Simulation summary

tetragonal AlCuCoTa [P4mm]
functional: DFT (PBEsol)
E_form: -0.27 eV/atom

tetragonal W₂TiTa [P4/mmm]
functional: DFT (PBEsol)
E_form: -0.01 eV/atom

cubic ordered Li₂Se₀.₂₅S₀.₇₅ [Pm-3m]
functional: PET-OMat-S (machine-learned potential)
E_form: -1.33 eV/atom

GaYN2 [P-4m2]
functional: DFT (PBEsol)
E_form: -0.91 eV/atom

trigonal MoWHfC₃ [P3m1]
functional: revPBE
remark: doubtful: it includes the strain energy of another functional's geometry
E_form: -0.24 eV/atom

cubic Al₃TiRu₄ [Im-3m]
functional: r2SCAN meta-GGA
E_form: -0.79 eV/atom

cubic ordered Sn₀.₃₇₅Si₀.₆₂₅ [P-43m]
functional: PET-OMAD-S (machine-learned potential)
E_form: 0.13 eV/atom

rhombohedral Al₂ScInN₄ [R-3m]
functional: DFT (PBEsol)
E_form: -1.08 eV/atom

hexagonal vanadium arsenide [P6₃/mmc]
functional: SevenNet-0 (machine-learned potential)
E_form: -0.47 eV/atom

MgSnO2 [R3m]
functional: revTPSS
remark: doubtful: it includes the strain energy of another functional's geometry
E_form: -1.71 eV/atom

cubic SnRu₂Lu [Fm-3m]
functional: r2SCAN meta-GGA
E_form: -0.43 eV/atom

B2 ruthenium aluminide [Pm-3m]
functional: optB88-vdW
E_form: -0.63 eV/atom
observed: formation enthalpy -109 kJ/mol (calorimetry)

trigonal HgCd₂Ca₃ [P-3m1]
functional: DFT (PBEsol)
E_form: -0.45 eV/atom

rhombohedral RbS₃Cl [R3m]
functional: DFT (PBEsol)
E_form: -0.39 eV/atom

cubic ordered Hf₀.₂₅Ti₀.₇₅C [Pm-3m]
functional: DFT (PBEsol)
E_form: -0.89 eV/atom

tetragonal TaTi₂ZrN₄ [P4mm]
functional: r2SCAN meta-GGA
E_form: -1.68 eV/atom

Mo2ZrTiN4 [P4mm]
functional: DFT (PBE)
remark: doubtful: it includes the strain energy of another functional's geometry
E_form: -0.90 eV/atom

CsCl-type OsTi
functional: DFT-LDA
E_form: -0.74 eV/atom

tetragonal titanium dihydride [P4₂/mnm]
functional: DFT (PBE)
E_form: -0.27 eV/atom
observed: TiH2 (phase not stated): formation enthalpy -144 kJ/mol (298 K)

trigonal Zn₂SrSb₂ [P-3m1]
functional: PET-MAD-S 1.6 (machine-learned potential)
E_form: -0.62 eV/atom

rhombohedral Ca₂AsCl [R-3m]
functional: DFT-LDA
E_form: -1.79 eV/atom

YSc2InN4 [Cmmm]
functional: DFT-LDA
remark: doubtful: it includes the strain energy of another functional's geometry
E_form: -1.60 eV/atom

TiTaAl2 [Pmmm]
functional: r2SCAN meta-GGA
E_form: -0.37 eV/atom

tetragonal YB₂C₂ [P4/mbm]
functional: r2SCAN meta-GGA
E_form: -0.59 eV/atom